Task: estimate the PET-OMat-S (machine-learned potential) result for LiLu2RuO6 [P2_1/c] ([010] axis strained uniaxially by -1.6%).
Answer: total energy per atom referenced to zero strain 1.569 meV/atom and uniaxial stress (tension positive) -2.758 GPa

Task: estimate the SCAN result for TiW [Cmmm].
Answer: D(E) averaged from about 0.2 eV below to about 0.2 eV above EF 1.298 states/eV per atom and average vF 4.298 10⁵ m/s

Task: estimate the r2SCAN meta-GGA result for Sn3Ge4C [P3m1] (pressure: 1.5 GPa) (remark: without LO-TO splitting).
Answer: highest Γ-point phonon frequency 583 cm-1

Q: What does DFT (PBEsol) give for OsGaTl [I4mm]?
A: The D(E) averaged from about 0.2 eV below to about 0.2 eV above EF is 0.222 states/eV per atom, the average vF is 4.902 10⁵ m/s, the G_Hill is 56.82 GPa, the E_Hill is 145.4 GPa, the C11 is 205.2 GPa and the C12 is 124.3 GPa.

Q: What does HSE06 hybrid DFT give for HfTi2N2 [Immm] (pressure: 7.5 GPa)?
A: The frequency of the lowest Γ-point optical mode (negative values denote imaginary frequencies) is 162.8 cm-1.

Task: estimate the PET-MAD-S 1.6 (machine-learned potential) result for Pb2SiGeC2 [P3m1] (remark: doubtful: the cell and its end members may not have kept one structure).
Answer: mixing enthalpy with respect to P3m1 Pb2SiGe3 and P3m1 Pb2SiC3 -52.12 meV/atom

Q: What does PET-OMAD-S (machine-learned potential) give for Cs2KInBr2Cl2 [P2/m]?
A: The Debye temperature from elastic constants is 136.6 K.

Task: estimate the HSE06+D3(BJ) result for IF5 (iodine pentafluoride) [Cmc2_1].
Answer: frequency of the lowest Γ-point optical mode (negative values denote imaginary frequencies) -31.07 cm-1

Experiment gives Ge2N2O (phase not stated) a refractive index of 1.8 (film, GeO2 layer nitrided by long ammonia anneal).
Q: What does AM05 give for Ge2N2O [Cmc2_1]?
A: The mean high-frequency relative permittivity is 3.978 and the zero-frequency electronic refractive index (directional average) is 1.994.

Q: What does r2SCAN meta-GGA give for TlGa3Al2As6 [P3m1] (lattice parameters set to TlGa3Al2P6 values)?
A: The frequency of the lowest Γ-point optical mode (negative values denote imaginary frequencies) is 19.69 cm-1.

Q: What does DFT (PBEsol) give for Pd2AgAl [P4/mmm]?
A: The Debye temperature from elastic constants is 325.2 K.

Q: What does DFT-LDA give for ordered Hf0.5Ti0.5Zn [Fm-3m]?
A: The formation energy is -0.22 eV atom⁻¹.

Task: estimate the HSE06 hybrid DFT result for ZnHg5Te6 [I222].
Answer: computed bandgap energy 0.00 eV

Q: What does DFT (PBEsol) give for PtN2 (platinum pernitride) [Pa-3] (biaxial ε∥ = +1.6%, (001) plane)?
A: The volume per atom is 9.5 Å³/atom.

Q: What does WC give for LiLu2O3H [Immm]?
A: The harmonic average of the effective mass of holes over crystal directions is 0.751 m0.

Q: What does BEEF-vdW give for Cu3Au-type TiIr3 (remark: without LO-TO splitting)?
A: The highest Γ-point phonon frequency is 202 cm-1.

Task: estimate the HSE06 hybrid DFT result for CdAl2O4 (cadmium aluminate) [P-42m].
Answer: frequency of the lowest Γ-point optical mode (negative values denote imaginary frequencies) 115.0 cm-1

Q: What does WC give for BaAg2VS4 [I222] (remark: doubtful: it includes the strain energy of another functional's geometry)?
A: The formation energy is -0.95 eV atom⁻¹.

Task: estimate the HSE06 hybrid DFT result for SrAg4In [F-43m] (remark: doubtful: it includes the strain energy of another functional's geometry).
Answer: formation energy -0.22 eV atom⁻¹

Task: estimate the r2SCAN+D3(BJ) result for Ta2Te [P4/nmm].
Answer: volume per atom 21.4 Å³/atom

Q: What does DFT-LDA give for Na2MnSnI6 [R3]?
A: The net magnetization is 0.50 μB per atom.

Q: What does DFT (PBEsol) give for KYSeS [C2/m] (remark: doubtful: it relaxed to a cell whose proportions differ from the given one's by over 8%)?
A: The mean high-frequency relative permittivity is 5.272 and the zero-frequency electronic refractive index (directional average) is 2.296.

When HgCl2 (Pnma) is measured, the optical gap is 4.45 eV (300 K, optical absorption edge).
Task: estimate the HSE06 hybrid DFT result for HgCl2 (mercuric chloride) [P3m1].
Answer: computed minimum direct energy gap 3.338 eV

Task: estimate the DFT (PBEsol) result for Ta4C [I4_1/amd].
Answer: formation energy -0.06 eV atom⁻¹

Task: estimate the SevenNet-l3i5 (machine-learned potential) result for Ga2AlPAs2 [P3m1] (remark: without LO-TO splitting).
Answer: highest Γ-point phonon frequency 380 cm-1

Task: estimate the HSE12s+SOC result for InNbO4 (indium niobate) [P2/c].
Answer: computed minimum direct energy gap 5.426 eV

Q: What does r2SCAN meta-GGA give for Ti3Ta2NbMo3Al3 [Cmm2]?
A: The mean Ta–neighbor distance (14 nearest neighbors) is 2.962 Å.

Q: What does r2SCAN meta-GGA give for FeMn4 [I4/m] (remark: not the ground state; doubtful)?
A: The bulk modulus B is 311 GPa.

Q: What does optB86b-vdW give for K2ScSbTe2S2 [P2/m] (remark: doubtful: the cell and its end members may not have kept one structure)?
A: The mixing enthalpy with respect to P2/m K2ScSbTe4 and P2/m K2ScSbS4 is 93.34 meV/atom.

Task: estimate the HSE06+D3 result for Tl4H4Te3Se [P1].
Answer: ρ_calc 6.021 g/cm³, avg. NN distance rNN 2.127 Å, lattice parameter a 4.379 Å, unit-cell parameter b 7.553 Å, c 11.48 Å and mean Se–neighbor distance (9 nearest neighbors) 3.283 Å

Q: What does PET-MAD-S 1.6 (machine-learned potential) give for Ca2ZnSi [Amm2]?
A: The frequency of the lowest Γ-point optical mode (negative values denote imaginary frequencies) is 139.4 cm-1.

Task: estimate the DFT (PBEsol) result for Ga3Al2N2As3 [I-4m2].
Answer: frequency of the lowest Γ-point optical mode (negative values denote imaginary frequencies) 57.64 cm-1